We ran HSE on Hf4ZrN4 [I4/m] (-1% biaxial strain in the (001) plane) and found that its energy relative to the unstrained cell is 3.628 meV/atom and its mean in-plane stress, positive in tension is -4.154 GPa.

When monoclinic CuNb2Se6 [C2/m] is calculated with rev-vdW-DF2, the volume is 22 Å³ per atom.

We ran HSE on B-divanadium pentoxide [C2/c] and found that its computed smallest direct gap is 2.720 eV. In experiments on V2O5 (Pmmn), the smallest direct gap is 2.3 eV (powder, diffuse reflectance).

When Pd2Co3In3 [P-62m] is calculated with r²SCAN, the density of states within about 0.2 eV of the Fermi level is 0.474 states/eV per atom, the spin polarisation near the Fermi level is -31.67 % and the largest spin moment on one atom is 1.736 μB.

We ran DFT-LDA on monoclinic KLiCdSe2 [C2/m] and found that its formation energy is -1.0 eV per atom.

When triclinic PN2Cl5 [P1] is calculated with r2SCAN+D4, the formation energy is -0.6 eV per atom.

When tetragonal ordered Ni3Sn0.25Si0.75 [P4/mmm] is calculated with SevenNet-0 (machine-learned potential), the elastic constant C44 is 68.18 GPa, the Poisson's ratio (Hill average) is 0.362, the longitudinal speed of sound in a polycrystal is 5.646 km/s, the transverse speed of sound in a polycrystal is 2.626 km/s and the elastic Debye temperature is 392.7 K.

When Ni3Te4 [R-3m] (at 20 GPa) is calculated with r²SCAN, the change in volume is -16.50 %.